DFT results

* NaFeO2 (space group I-42d): r²SCAN+U+rVV10 volume 13.2 Å³ per atom [experiment: NaFeO2 (Pna21): volume 13.60 Å³/atom (diffraction)]
* K6TiTe4 (space group Pmn2_1): r2SCAN meta-GGA volume 40.9 Å³ per atom